## L12 VRh$_{3}$
TPSS results
volume: 13.5 Å³ per atom
experiment: volume 13.66 Å³/atom (diffraction)

## monoclinic Co1 Rh5 Sn4 Y4 [Pm, No. 6]
PBEsol results
volume: 19.4 Å³ per atom

## Ga7N5P2 [I-4m2], -2% uniaxial strain along [001]
PBEsol results
volume: 13.4 Å³ per atom

## LaPtAs [I41md]
PBEsol results
volume: 22.1 Å³ per atom

## K3AsP2 [C2/c], +0.8% uniaxial strain along [100]
vdW-DF results
volume: 34.7 Å³ per atom

## CaMgO2 [Pmmn]
r2SCAN results
volume: 11.6 Å³ per atom

## carbon dioxide-I, 1 GPa
r²SCAN+D3(BJ) results
volume: 12.7 Å³ per atom
experiment: CO2 (Pa-3) at ambient pressure: volume 14.82 Å³/atom (150 K, diffraction)

## PbCa3S4 [Cmmm]
PET-OMat-S (machine-learned potential) results
volume: 24.4 Å³ per atom

## orthorhombic Hf3 Ni1 O1 [Cmcm, No. 63]
HSE06 results
volume: 15.5 Å³ per atom

## trigonal Cu1 Ni8 Pd1 Sn2 [P3m1, No. 156]
r2SCAN results
volume: 12.4 Å³ per atom

## cubic Ag1 Pd1 Sc2 [Fm$\bar{3}$m, No. 225]
PBEsol results
volume: 18.4 Å³ per atom

## orthorhombic Ag2 Hg1 Se4 Si1 [Pmn2$_{1}$, No. 31]
PBEsol results
volume: 25.1 Å³ per atom